r2SCAN+SOC gives the (11-20) surface of ZnSiSb2 (R3m) (4.3 Å film) (remark: doubtful: it includes the strain energy of another functional's geometry) a surface energy of 0.41 J/m².
GGA-PBE gives monoclinic Ti2PtNiSi4 (Pm, monoclinic) a density of states within about 0.4 eV of the Fermi level of 0.441 states/eV per atom.
DFT-LDA gives C (Fd-3m) a longitudinal speed of sound in a polycrystal of 18.24 km/s, a transverse speed of sound in a polycrystal of 12.29 km/s and an elastic Debye temperature of 2247 K. Experiment gives it a longitudinal speed of sound of 18350 m/s (diamond, 293 K), a transverse speed of sound of 12.8 km/s (diamond) and a Debye temperature of 2230 K (diamond, low-temperature value).
r²SCAN gives AlB2-type YB2 (P6/mmm) a volume of 12.1 Å³ per atom. Measurements on YB2 (P6/mmm) find a volume of 12.12 Å³/atom (diffraction).